First-principles data

monoclinic PdGeSb (P2₁/c), face: (1 0 0) by r²SCAN (remark: on (100)) -> potential of zero charge (r2SCAN) 0.13 V, double-layer capacitance (r2SCAN) 14.6 μF/cm²
TiBe16Si15As32 (I-4) by HSEsol -> magnetic moment per atom 0.00 Bohr magnetons per atom
MoN2 (P-6m2) by the RPA on formation and cohesion (on r2SCAN's orbitals) -> formation energy E_f at the RPA level -0.20 eV per atom, atomisation energy per atom within the random phase approximation (RPA) 5.50 eV per atom
cubic Nb₃Mo₁₃ (Pm3̄m) by r²SCAN -> bulk elastic modulus 256 GPa
monoclinic gallium(III) telluride (Ga₂Te₃) (Cc), (0 2 1) surface plane by r²SCAN -> surface energy γ 0.36 J/m²
hexagonal ErCuGe (P6₃mc), (112̄4) surface plane by r²SCAN -> surface energy γ 1.49 J/m²
Fe4Ni5 (P4/mmm) by r²SCAN -> magnetic moment per atom 1.69 Bohr magnetons per atom
tetragonal dizirconium silicide (Zr₂Si) (I4/mcm), (1 0 1) surface plane by r2SCAN+rVV10 -> surface energy γ 2.32 J/m²
CoNi3Ge4 (Pm), (102) surface, no spin by GGA-PBEsol -> surface energy γ 1.78 J/m²
vulcanite (copper monotelluride) by DFT-LDA -> atomic volume 21.2 Å³ per atom [experiment: volume = 22.45 Å³/atom (diffraction)]
orthorhombic ZrTi₂VC₄ (Cmmm) by r²SCAN -> magnetic moment per atom 0.00 Bohr magnetons per atom
monoclinic FeZr₃₂Te₃₁ (Cm) by r²SCAN -> maximum magnetic moment on an individual atom 2.78 Bohr magnetons, net magnetization 0.01 T, absolute value of the spin polarization at E_F 12 %, energy of the lowest non-ferromagnetic order relative to the ferromagnetic state 4 meV per magnetic atom
Ba2InO3F (P4/nmm), (001) surface by the study of adsorption in HSE06+D4 (starting from r2SCAN's structures) -> ΔE_ads(CO) at the HSE06-D4 level -0.19 eV
monoclinic lithium oxalate (Li₂C₂O₄) (P2₁/c) by r²SCAN -> STH level depth 3.66 eV, energy gain upon hole self-trapping 1.378 eV
cubic Zr₂MoPd (Fm3̄m) by r2SCAN+rVV10 -> modulus of rigidity 67 GPa, elastic modulus 176 GPa
Cs2Pd3S4 (Fmmm), neutral Pd vacancy by r2SCAN+rVV10 -> change in total cell magnetization due to one vacancy 2 Bohr magnetons
tetragonal CaBe₂N₂ (I4/mcm) by the study of doping limits (r2SCAN, against HSE06's band edges) -> n-type dopability limit below the conduction-band minimum (CBM) -0.36 eV
CaFe2O4-type strontium indate, carriers: electrons by HSE -> HSE06 minimum same-k energy spacing from the lowest conduction band to the next near the conduction band minimum (up to 5 eV) 1.67 eV
TaPd12In3 (I4/mmm), (101) surface by r²SCAN -> surface energy γ 1.48 J/m²
TiCoSi (Pnma) by GGA-PBEsol -> magnetic moment per atom 0.00 Bohr magnetons per atom
KSbS2 (C2/c) by r²SCAN -> crystal density 3.13 g cm⁻³, energy relative to competing phases -30 meV/atom, E_coh 3.20 eV per atom [experiment: density = 3.19 g/cm³ (direct density measurement)]
cubic niobium monoxide (NbO) (Fm3̄m) by r²SCAN -> crystal density 7.98 g cm⁻³, E_coh 6.05 eV per atom, DOS at the Fermi level 0.444 per eV per atom [experiment: NbO (Pm-3m): density = 7.3 g/cm³ (X-ray), cohesive energy = 7.3 eV per atom (heat of atomization of crystalline solid)]
orthorhombic DyBiSe₃ (Pnma) by r2SCAN+rVV10 -> modulus of rigidity 24 GPa, elastic modulus 61 GPa
hexagonal CaRh₆As₄ (P6̄m2) by r²SCAN -> magnetic moment per atom 0.00 Bohr magnetons per atom
zircon-type LuVO4 (I41/amd) by HSE -> calculated min. direct gap 4.59 eV, crystal density 6.26 g cm⁻³, energy relative to competing phases -192 meV/atom [experiment: band gap = 3.76 eV (optical absorption), density = 6.23 g/cm³ (zircon type)]
K2TiS3 (C2/c) by r2SCAN+rVV10 -> magnetic moment per atom 0.00 Bohr magnetons per atom
tetragonal dysprosium niobate, point defect Nᵢ by the study of a defect (r2SCAN, against HSE06's band edges) -> ΔE_f of the defect at midgap under optimal growth conditions for its formation 5.35 eV, midgap interstitial formation energy E_form relative to the elemental phase 4.32 eV
Ta2VIr (Fm-3m) by r²SCAN -> bulk elastic modulus 257 GPa
YRu3B2 (P6/mmm) by r²SCAN -> formation enthalpy -0.51 eV per atom
MgCd4Se5 (I-4) by r2SCAN+rVV10 -> bulk elastic modulus 53 GPa
rhombohedral Y₃AlO₆ (R3̄) by HSE -> magnetic moment per atom 0.00 Bohr magnetons per atom
KMn5(SeO3)6 (C2/c) by r2SCAN+U -> bulk elastic modulus 51 GPa